Sr3SiO5 (space group P4/ncc), Mg substituting for Sr (6-fold site), 1 in 12
functional: HSE06
calculated widest band gap in the vicinity of the Fermi level: 5.041 eV
calculated E$_{LUMO}$ − E$_{HOMO}$: 5.041 eV

Ge$_{6}$SSe$_{3}$Te$_{2}$ (space group P3m1)
functional: r2SCAN
calculated widest band gap in the vicinity of the Fermi level: 0.528 eV
calculated E$_{LUMO}$ − E$_{HOMO}$: 0.528 eV

cuprous mercuric iodide (Cu$_{2}$HgI$_{4}$) (space group P-42m)
functional: BLYP
calculated widest band gap in the vicinity of the Fermi level: 0.953 eV
calculated E$_{LUMO}$ − E$_{HOMO}$: 0.608 eV
observed: Cu2HgI4 (I-42m): band gap 1.96 eV (film, optical measurement)

Pb$_{3}$Cd$_{2}$S$_{5}$ (space group C2/m), neutral V$_{\mathrm{S}}$ (site 2 of 3), supercell of 30 atoms
functional: HSE06
calculated widest band gap in the vicinity of the Fermi level: 0.633 eV
calculated E$_{LUMO}$ − E$_{HOMO}$: 0.609 eV

BaCaZnP2 (space group Cmc21)
functional: B3PW91
calculated widest band gap in the vicinity of the Fermi level: 1.724 eV
calculated E$_{LUMO}$ − E$_{HOMO}$: 1.724 eV

UO3 (space group P212121)
functional: N12-SX
calculated widest band gap in the vicinity of the Fermi level: 4.231 eV
calculated E$_{LUMO}$ − E$_{HOMO}$: 4.231 eV
observed: UO3 (phase not stated): band gap 2.3 eV

ordered In$_{0.5}$Ga$_{0.5}$S$_{0.25}$Se$_{0.75}$ (space group P3m1)
functional: LDA
calculated widest band gap in the vicinity of the Fermi level: 0.517 eV
calculated E$_{LUMO}$ − E$_{HOMO}$: 0.517 eV

LaTaO4 (space group Cmc21), Hf substituting for La, 1 in 4
functional: LAK
calculated widest band gap in the vicinity of the Fermi level: 4.212 eV
calculated E$_{LUMO}$ − E$_{HOMO}$: 0.000 eV

Ba$_{2}$LaFeO$_{6}$ (space group Fm-3m), neutral V$_{\mathrm{Ba}}$, supercell of 30 atoms
functional: HSE06
remark: not the ground state
calculated widest band gap in the vicinity of the Fermi level: 1.310 eV
calculated E$_{LUMO}$ − E$_{HOMO}$: 0.281 eV
net magnetic moment of the simulation cell (spin only): 11 Bohr magnetons
maximum local spin moment: 2.796 Bohr magnetons

tritin tetroxide (Sn$_{3}$O$_{4}$) (space group P2$_{1}$/c), Lu$_{\mathrm{Sn}}$ (3-fold site), 1 out of 12
functional: HSE06+D3(BJ)
remark: doubtful: a missing or small moment may come from starting with too little spin, or none
calculated widest band gap in the vicinity of the Fermi level: 1.531 eV
calculated E$_{LUMO}$ − E$_{HOMO}$: 0.000 eV
observed: Sn3O4 (P21/c): band gap 2.46 eV (powder, nanostructure, UV-vis diffuse reflectance)

SrCuBiSe$_{3}$ (space group P-1), neutral Xe$_{\mathrm{i}}$, supercell of 36 atoms
functional: PBEsol
calculated widest band gap in the vicinity of the Fermi level: 0.601 eV
calculated E$_{LUMO}$ − E$_{HOMO}$: 0.601 eV

Cs$_{2}$MgMnCl$_{6}$ (space group I4/mmm)
functional: HSE06
calculated widest band gap in the vicinity of the Fermi level: 4.745 eV
calculated E$_{LUMO}$ − E$_{HOMO}$: 4.745 eV
maximum local spin moment: 4.650 Bohr magnetons

IrAsTe (space group P2$_{1}$3), O$_{\mathrm{As}}$, 1 out of 8
functional: HISS
calculated widest band gap in the vicinity of the Fermi level: 0.639 eV
calculated E$_{LUMO}$ − E$_{HOMO}$: 0.639 eV
net magnetic moment of the simulation cell (spin only): 1 Bohr magnetons
maximum local spin moment: 0.292 Bohr magnetons

RbEuAsS3 (space group P21/c), neutral H interstitial, 24-atom cell
functional: HISS
calculated widest band gap in the vicinity of the Fermi level: 1.975 eV
calculated E$_{LUMO}$ − E$_{HOMO}$: 0.224 eV
net magnetic moment of the simulation cell (spin only): 27 Bohr magnetons
maximum local spin moment: 6.912 Bohr magnetons
observed: undoped RbEuAsS3 (P21/c): band gap 2.0 eV

K2NiF4-type C2S, vanadium-for-Si substitution, 1 out of 9
functional: HSE06
calculated widest band gap in the vicinity of the Fermi level: 3.063 eV
calculated E$_{LUMO}$ − E$_{HOMO}$: 3.063 eV
net magnetic moment of the simulation cell (spin only): 1 Bohr magnetons
maximum local spin moment: 0.825 Bohr magnetons

B$_{4}$PAsSb$_{2}$ (space group R3m), Si$_{\mathrm{As}}$, 1 out of 4
functional: HSE06
calculated widest band gap in the vicinity of the Fermi level: 0.916 eV
calculated E$_{LUMO}$ − E$_{HOMO}$: 0.000 eV

MgZn3SeTe3 (space group R3m), I substituting for Se, 1 in 4
functional: r2SCAN
calculated widest band gap in the vicinity of the Fermi level: 1.702 eV
calculated E$_{LUMO}$ − E$_{HOMO}$: 0.000 eV

Sr2SnO4 (space group P42/ncm), Ir substituting for Sn, 1 in 4
functional: DSH
calculated widest band gap in the vicinity of the Fermi level: 3.562 eV
calculated E$_{LUMO}$ − E$_{HOMO}$: 3.562 eV
net magnetic moment of the simulation cell (spin only): 1 Bohr magnetons
maximum local spin moment: 0.628 Bohr magnetons
observed: undoped Sr2SnO4 (Cmce): optical gap 4.6 eV (roughly, at an unstated temperature, by optical absorption)

aluminum tetraoxycarbide (Al$_{4}$CO$_{4}$) (space group Cmc2$_{1}$), Ni$_{\mathrm{Al}}$ (site 2 of 3), 1 out of 24
functional: HISS
calculated widest band gap in the vicinity of the Fermi level: 3.131 eV
calculated E$_{LUMO}$ − E$_{HOMO}$: 3.131 eV
net magnetic moment of the simulation cell (spin only): 3 Bohr magnetons
maximum local spin moment: 1.907 Bohr magnetons

BaCu2O2 (space group I41/amd), Sr substituting for Ba, 1 in 6
functional: HSE06
calculated widest band gap in the vicinity of the Fermi level: 2.674 eV
calculated E$_{LUMO}$ − E$_{HOMO}$: 2.674 eV

BeZn$_{3}$S$_{2}$Se$_{2}$ (space group Cmm2), neutral V$_{\mathrm{Se}}$, supercell of 32 atoms
functional: HSE06
calculated widest band gap in the vicinity of the Fermi level: 3.083 eV
calculated E$_{LUMO}$ − E$_{HOMO}$: 3.083 eV

MgCd2Hg4Te7 (space group Cm), Se substituting for Te (next to 3 Cd and 1 Hg), 1 in 21
functional: HSE06
calculated widest band gap in the vicinity of the Fermi level: 0.780 eV
calculated E$_{LUMO}$ − E$_{HOMO}$: 0.780 eV

ferroelectric LiNbO3 (space group R3c), Cu substituting for Li, 25% Cu
functional: HSEsol
calculated widest band gap in the vicinity of the Fermi level: 2.674 eV
calculated E$_{LUMO}$ − E$_{HOMO}$: 2.674 eV
observed: undoped LiNbO3 (R3c): band gap 4.09 eV (UV absorption edge)

ordered W$_{0.5}$Mo$_{0.5}$S$_{1.5}$Se$_{0.5}$, neutral V$_{\mathrm{Se}}$ in a sheet, supercell of 36 atoms
functional: GFN1-xTB (tight binding)
calculated widest band gap in the vicinity of the Fermi level: 1.174 eV
calculated E$_{LUMO}$ − E$_{HOMO}$: 1.174 eV

NaPS3 (space group P21/m), Se substituting for S (site 1 of 5), 1 in 24
functional: r2SCAN0
calculated widest band gap in the vicinity of the Fermi level: 4.038 eV
calculated E$_{LUMO}$ − E$_{HOMO}$: 4.038 eV

MgBeSe$_{2}$ (space group Cm)
functional: r2SCANh
calculated widest band gap in the vicinity of the Fermi level: 3.900 eV
calculated E$_{LUMO}$ − E$_{HOMO}$: 3.900 eV

orthorhombic lead monoxide, Re$_{\mathrm{Pb}}$, 1 out of 16
functional: DD-RSH-CAM
remark: doubtful
calculated widest band gap in the vicinity of the Fermi level: 1.008 eV
observed: undoped PbO (massicot (β), Pbcm): band gap 2.8 eV (approximate value)

NbVO5 (space group C2/m)
functional: DD-r2SCANH
calculated widest band gap in the vicinity of the Fermi level: 4.774 eV
calculated E$_{LUMO}$ − E$_{HOMO}$: 4.774 eV

Bi$_{4}$V$_{2}$O$_{11}$ (space group P-1), Sb$_{\mathrm{Bi}}$ (site 1 of 2), 1 out of 8
functional: HSE06
calculated widest band gap in the vicinity of the Fermi level: 3.175 eV
calculated E$_{LUMO}$ − E$_{HOMO}$: 3.175 eV

Ca2Ta2O7 (space group Fd-3m)
functional: HSE06
calculated widest band gap in the vicinity of the Fermi level: 3.786 eV
calculated E$_{LUMO}$ − E$_{HOMO}$: 3.786 eV

Ga8P3As5 (space group R3m), neutral As vacancy (site 1 of 5), 48-atom cell
functional: GAM
remark: doubtful: the moment doesn't fit the electron count, so bands are partly filled on this k-mesh
calculated widest band gap in the vicinity of the Fermi level: 0.231 eV
calculated E$_{LUMO}$ − E$_{HOMO}$: 0.000 eV

Rb$_{2}$OsF$_{2}$Cl$_{4}$ (space group C2/m), neutral V$_{\mathrm{Cl}}$, supercell of 36 atoms
functional: HSE06
remark: doubtful: the run may have ended in a false, metastable or unconverged electronic or spin state
calculated widest band gap in the vicinity of the Fermi level: 1.449 eV
calculated E$_{LUMO}$ − E$_{HOMO}$: 1.449 eV
net magnetic moment of the simulation cell (spin only): 7 Bohr magnetons
maximum local spin moment: 1.180 Bohr magnetons